Computed values

DFT-HSE06 gives tetragonal SrZrO3 (I4/mcm) (at 3 GPa) a computed Eg of 5.31 eV. DFT-r2SCAN gives MgCd2Zn2O5 (No. 1) a computed Eg of 0.90 eV. B1WC predicts that GaAl6NAs6 (No. 8) (+2.4% [100] uniaxial strain) has a computed Eg of 0.99 eV. HISS+SOC gives 2H-TaSe2 (under uniaxial strain of -3% in the [11-20] direction, other dimensions fixed) a computed Eg of 0.00 eV. In experiments on unstrained TaSe2 (2H, P63/mmc), the band gap is 0 eV (a metal, no gap). HISS predicts that CoPt3Ni2Si3 (No. 44) (under uniaxial strain of +1.5% in the [001] direction, other dimensions fixed) has a computed Eg of 0.00 eV. DFT-HSE06 gives MnNiGa (No. 194) a computed Eg of 0.00 eV. HISS+SOC gives CIN (No. 160) a computed Eg of 6.01 eV. SOGGA11-X predicts that KTlBr2 (No. 166) has a computed Eg of 5.64 eV. AM05 predicts that Cu2GeSe3 (No. 9) (remark: doubtful: the gap is so narrow that the bands may be crossed or inverted) has a computed Eg of 0.06 eV. When it is measured, the band gap is 0.81 eV (300 K, optical absorption edge). DFT-HSE06 gives hexagonal diamond Si (P63/mmc) a computed Eg of 0.96 eV. Experimentally, it has a band gap of 1.2 eV (4-layer polytype, optical transmission). GW (G₀W₀@r²SCAN) gives NaLiTa2O6 (No. 146) (R3 site ordering, fraction of unlike pairs = 46%) a computed Eg of 6.86 eV. mBJ predicts that CaBi2O6 (No. 162) has a computed Eg of 2.63 eV. DFT-HSE06 predicts that GaAl4N2As3 (I-4m2) (at 6 GPa) has a computed Eg of 0.00 eV. DFT-HSE06 predicts that LaPdCuLi (No. 160) (strained +2.4% in shear between [11-20] and [1-100]) has a computed Eg of 0.00 eV. DFT-PBEsol gives Ni2MnSb (Pm-3m) (-1.2% biaxial strain in the (001) plane) a computed Eg of 0.00 eV. DFT-PBEsol gives Sc4BiTeSeS (No. 10) a computed Eg of 0.00 eV. mBEEF gives CuIn3Sb3 (No. 42) a computed Eg of 0.00 eV. DD-PBE0+SOC gives C5F2BrI2N (P21/c) (on the lattice of C5H2BrI2N) a computed Eg of 4.30 eV. DFT-r2SCAN predicts that USb2 (P4/nmm) (+1.5% uniaxial strain along [100], other dimensions held) has a computed Eg of 0.00 eV. When unstrained USb2 (P4/nmm) is measured, the band gap is 0 eV (a metal, no gap). DFT-HSE06 predicts that PtZn7Ni (No. 42) (constrained to the PtZn7Ag lattice) has a computed Eg of 0.00 eV. DFT-r2SCAN gives La4PdAg3 (No. 25) (under biaxial strain of -0.75% in the (001) plane) a computed Eg of 0.00 eV. DSH gives H8N2ClF (F-43m) a computed Eg of 9.43 eV. DFT-HSE06 predicts that ScB3N4 (No. 215) has a computed Eg of 4.22 eV. HSEsol gives CrV3P4 (No. 6) (under biaxial strain of +2% in the (001) plane) a computed Eg of 0.00 eV.